HfZrSi2O8 [I-4m2], -1.5% biaxial strain in the (001) plane by MACE-MPA-0 (machine-learned potential) (remark: without LO-TO splitting) -> top zone-centre optical mode 981 cm⁻¹; vs experiment: unstrained HfZrSi2O8 (alloy, I41/amd): highest zone-centre phonon 1014 cm⁻¹ (Raman spectroscopy)
2H-WSe₂ [P6₃/mmc], +2% biaxial strain in the (0001) plane by PET-MAD-S 1.6+D3(BJ) (machine-learned potential) (remark: without LO-TO splitting) -> top zone-centre optical mode 305 cm⁻¹; vs experiment: unstrained WSe2 (P63/mmc): highest zone-centre phonon 310 cm⁻¹ (resonant Raman scattering)
Li2ZnCdP2 [P-4m2], +2% uniaxial strain along [100] by CHGNet 0.3.0 (machine-learned potential) (remark: without LO-TO splitting) -> top zone-centre optical mode 293 cm⁻¹
MoSSe, two-dimensional structure by DFT-PBEsol (remark: without LO-TO splitting) -> top zone-centre optical mode 442 cm⁻¹
PbLi₂Sn [Fm-3m], +4.5% shear strain between [110] and [001] by MACE-MPA-0 (machine-learned potential) (remark: without LO-TO splitting) -> top zone-centre optical mode 272 cm⁻¹
sinoite (Si₂N₂O), +2% uniaxial strain along [100], other dimensions held by PET-MAD-S 1.6+D3(BJ) (machine-learned potential) (remark: without LO-TO splitting) -> top zone-centre optical mode 1029 cm⁻¹
EuGe2-type CaSi₂ [P-3m1] by DFT-PBE (remark: doubtful: differences from other cells or methods may come from unequal k-meshes, smearings or other settings; without LO-TO splitting) -> top zone-centre optical mode 423 cm⁻¹; vs experiment: CaSi2 (layered Zintl phase, R-3m): highest zone-centre phonon 415 cm⁻¹ (powder, Raman spectroscopy)
GeSiO4 [Cmmm], +1.6% biaxial strain in the (001) plane by DFT (LDA) (remark: without LO-TO splitting) -> top zone-centre optical mode 869 cm⁻¹
CoCl₂, two-dimensional structure, +2% uniaxial strain in its plane, at right angles to a shortest lattice vector by DFT-PBE (remark: without LO-TO splitting) -> top zone-centre optical mode 243 cm⁻¹
ZnSe by PET-OMat-S (machine-learned potential) (remark: without LO-TO splitting) -> top zone-centre optical mode 195 cm⁻¹; vs experiment: highest zone-centre phonon 207 cm⁻¹ (zincblende, Raman scattering)
LaYAl₂O₆ [R32] by MACE-MPA-0+D3(BJ) (machine-learned potential) (remark: without LO-TO splitting) -> top zone-centre optical mode 755 cm⁻¹
GeSn3Si2N8 [C2] by SevenNet-l3i5 (machine-learned potential) (remark: without LO-TO splitting) -> top zone-centre optical mode 886 cm⁻¹
cooperite (PtS) by GFN1-xTB (tight binding) (remark: doubtful: it relaxed to a cell whose proportions differ from the given one's by over 8%; without LO-TO splitting) -> top zone-centre optical mode 371 cm⁻¹
ordered Ge₀.₂₅Si₀.₇₅ [Pmn2₁], +3% biaxial strain in the (010) plane by DFT-PBEsol (remark: without LO-TO splitting) -> top zone-centre optical mode 472 cm⁻¹; vs experiment: Ge0.25Si0.75 (diamond-type random alloy, Fd-3m): highest zone-centre phonon 502 cm⁻¹ (film, 300 K, Raman scattering)
ZnSiN₂ [P3m1] by DFT-PBE (remark: without LO-TO splitting) -> top zone-centre optical mode 985 cm⁻¹
IrCo₃GeSi₃ [R3], at 7.5 GPa by SevenNet-l3i5 (machine-learned potential) (remark: without LO-TO splitting) -> top zone-centre optical mode 416 cm⁻¹
fluorite-type NiSi₂, -2.4% uniaxial strain along [001] by DFT-PBE (remark: without LO-TO splitting) -> top zone-centre optical mode 340 cm⁻¹
HfTiO4 [P21/c], +2% uniaxial strain along [100] by DFT-PBEsol (remark: without LO-TO splitting) -> top zone-centre optical mode 787 cm⁻¹
β′-ZnAg by CHGNet 0.3.0 (machine-learned potential) (remark: without LO-TO splitting) -> top zone-centre optical mode 102 cm⁻¹
BaI₂ [Fm-3m] by DFT-PBEsol (remark: without LO-TO splitting) -> top zone-centre optical mode 81 cm⁻¹
Ca₂ZrVO₆ [P4/mmm] by PET-OMat-S (machine-learned potential) (remark: without LO-TO splitting) -> top zone-centre optical mode 826 cm⁻¹
MgZn₂S₃ [Imm2] by DFT-PBEsol (remark: without LO-TO splitting) -> top zone-centre optical mode 361 cm⁻¹
GaAlO₃ [R3c] by SevenNet-l3i5 (machine-learned potential) (remark: without LO-TO splitting) -> top zone-centre optical mode 684 cm⁻¹
Al2NP [R3m], +1.5% biaxial strain in the (0001) plane by DFT-PBE (remark: without LO-TO splitting) -> top zone-centre optical mode 629 cm⁻¹
wurtzite SiC by DFT-PBEsol (remark: without LO-TO splitting) -> top zone-centre optical mode 826 cm⁻¹; vs experiment: SiC (3C (zinc blende), F-43m): highest zone-centre phonon 797.5 cm⁻¹ (292 K, FTIR reflectance)
Au2In2SnSb [P-4m2] by MACE-MPA-0 (machine-learned potential) (remark: without LO-TO splitting) -> top zone-centre optical mode 126 cm⁻¹
CoPd₂Ni [Cm] by MACE-MPA-0 (machine-learned potential) (remark: without LO-TO splitting) -> top zone-centre optical mode 230 cm⁻¹
Li₂PdSe₂ [Immm] by DFT-r2SCAN (remark: without LO-TO splitting) -> top zone-centre optical mode 421 cm⁻¹
LaOBiSe₂ [P4/nmm], on the lattice of LaOBiS2 by PBE+D3(BJ) (remark: without LO-TO splitting) -> top zone-centre optical mode 475 cm⁻¹
AlB2-type ScB₂ by CHGNet 0.3.0 (machine-learned potential) (remark: without LO-TO splitting) -> top zone-centre optical mode 569 cm⁻¹
Ga₂GeSiO₇ [Cm] by MACE-MPA-0 (machine-learned potential) (remark: without LO-TO splitting) -> top zone-centre optical mode 1001 cm⁻¹
TiSiC₂ [P3m1] by DFT-r2SCAN (remark: without LO-TO splitting) -> top zone-centre optical mode 822 cm⁻¹